Crystal & Symmetry & Case & Method & Remark & Result & experiment \\
\hline
Ti5Se4 & I4/m & - & r2SCAN meta-GGA & - & calculated band gap 0.00 eV & - \\
CuZnHgBSe4 & I-4 & - & rSCAN & - & mh* (harmonic average over directions) 0.242 mₑ & - \\
Hf4InC2Sb & P-6m2 & - & r2SCAN meta-GGA & doubtful: the average over energy may be far from the value at the Fermi level itself, and can even change the other way & density of electronic states g(E) within roughly 0.2 eV on either side of the Fermi level 0.323 states/eV per atom & - \\
TaSiC2 & P-4m2 & - & HSE06 hybrid DFT & - & E_form 0.20 eV atom⁻¹ & - \\
YCo2B2 & Fddd & - & MACE-MPA-0 (machine-learned potential) & - & E_form -0.51 eV atom⁻¹ & - \\
Sb2O3 & P63mc & - & DFT (PBEsol) & - & calculated lowest direct band-gap energy E_dir 0.957 eV & Sb2O3 (Pccn): optical gap = 3.32 eV (taking the transition as direct, at an unstated temperature, by diffuse reflectance, on a powder) \\
AuAg2Sn2 & Pmma & - & WC & - & density of electronic states g(E) within roughly 0.2 eV on either side of the Fermi level 0.326 states/eV per atom & - \\
HgGa2O2Se2 & P1 & - & r2SCAN meta-GGA & doubtful & mh* (harmonic average over directions) 1.189 mₑ & - \\
KN3 & R-3m & - & rSCAN & - & mh* (harmonic average over directions) 2.249 mₑ & - \\
InGaAl5P7 & R3m & - & DFT (PBEsol) & - & incompressibility 83 GPa & - \\
InCrO2 & C2/m & - & HSE06 hybrid DFT & - & largest atomic spin magnetic moment 2.846 Bohr magnetons & - \\
zinc-blende MgSe & - & - & r2SCAN meta-GGA & - & median photon energy hν for optical transitions 6.854 eV & - \\
ScPd6Ge2 & P-62m & - & r²SCAN+rVV10 & - & E_form -0.58 eV atom⁻¹ & - \\
Ru2NiAl3 & P4/mmm & -1.6% uniaxial strain along [001] & AM05 & - & density of electronic states g(E) within roughly 0.2 eV on either side of the Fermi level 0.587 states/eV per atom; energy relative to the unstrained structure 2.931 meV/atom; σ (uniaxial, tension positive) -4.291 GPa & - \\
MgPb3TeS2Se & P1 & at 1.5 GPa & HSE06 hybrid DFT & - & lattice parameter a 7.334 angstrom; cell length b 8.371 angstrom; c-axis lattice parameter 8.452 angstrom; crystal density 7.175 g/cm^3; average nearest-neighbor distance ⟨dNN⟩ 2.773 angstrom; minimum first-shell distance around Te 2.861 angstrom & - \\
Ru2NiGa2 & I4mm & - & RPA@r²SCAN & - & E_form -0.19 eV atom⁻¹ & - \\
Pb2Ti4O9F2 & C2/m & - & PET-OMat-S (machine-learned potential) & - & atomic volume 12.9 Å3/atom & - \\
Cr6AgSe8 & R-3 & - & DFT (PBEsol) & - & elastic tensor component C33 211.2 GPa; elastic tensor component C44 30.33 GPa; Hill-averaged Poisson ratio 0.353; longitudinal wave speed cL in a polycrystal 3.938 km/s; vt (polycrystal) 1.876 km/s; ΘD (elastic) 243.2 K & - \\
TiPd3 & Pmmn & - & MACE-MPA-0 (machine-learned potential) & - & E_form -0.60 eV atom⁻¹ & TiPd3 (P63/mmc): formation enthalpy = -260 kJ/mol, or -0.6737 eV/atom (powder, direct synthesis calorimetry) \\
Hf2MnIr2NiAl2 & P-4m2 & - & DFT (PBEsol) & without LO-TO splitting & ω_max(Γ) 321 cm-1 & - \\
LaSn2BiO6 & R-3 & +1.5% uniaxial deformation along [11-20] & DFT (PBEsol) & - & atomic volume 16.4 Å3/atom & - \\
BaMoPO6 & P312 & - & HSE06 hybrid DFT & doubtful: it includes the strain energy of another functional's geometry & E_form -2.35 eV atom⁻¹ & - \\
YSeH & P-6m2 & - & r2SCAN meta-GGA & - & median photon energy hν for optical transitions 5.507 eV & - \\
TaMo3SSe7 & Pm & - & DFT (PBEsol) & doubtful: it includes the strain energy of another functional's geometry & E_form -0.77 eV atom⁻¹ & - \\
MoAl4 & I4/m & - & PET-MAD-S 1.6 (machine-learned potential) & doubtful: the cell is unstable against strain in DFT & incompressibility 120 GPa & - \\
TiNi & R-3m & - & HSE06 hybrid DFT & - & density of electronic states g(E) within roughly 0.2 eV on either side of the Fermi level 0.521 states/eV per atom; average vF 2.268 10⁵ m/s & - \\
CuBS2 & I-42d & - & DFT (PBEsol) & - & calculated lowest direct band-gap energy E_dir 1.619 eV & band gap = 3.61 eV (powder, UV-Vis diffuse reflectance) \\
LiNdSe2 & R-3m & - & B3PW91 & - & net spin moment 0.75 μB per atom & - \\
RbNa2Cu3P2 & R-3m & - & WC & - & calculated band gap 0.47 eV & - \\
TiSi3VC5 & P3m1 & on the lattice of TiSi3TaC5 & DFT-LDA & - & net spin moment 0.00 μB per atom & - \\
SnMoTe4 & Cm & - & SevenNet-0 (machine-learned potential) & doubtful: it includes the strain energy of another functional's geometry & E_form -0.16 eV atom⁻¹ & - \\
FeCo4Pd2Pt3 & Pmm2 & at 15 GPa & vdW-DF2 & - & net spin moment 1.13 μB per atom & - \\